Calculations on Tl2CeBr6 [R-3, rhombohedral] with HSE06 yield a calculated least direct gap of 2.38 eV, a calculated band gap with spin-orbit coupling of 2.24 eV and a calculated least direct gap with spin-orbit coupling of 2.25 eV. With HSE06, we obtain for scandium orthoniobate (ScNbO4) [Cmmm, orthorhombic] a calculated least direct gap of 3.73 eV and a calculated band gap with spin-orbit coupling of 3.63 eV. In experiments on ScNbO4 (P2/c), the optical gap is 4.8 eV (from a fit with excitons, not a Tauc plot, at room temperature, by diffuse reflectance, on a powder). In experiments on ScNbO4 (monoclinic wolframite-type, P2/c), the band gap is 4.8 eV (powder, UV-vis diffuse reflectance).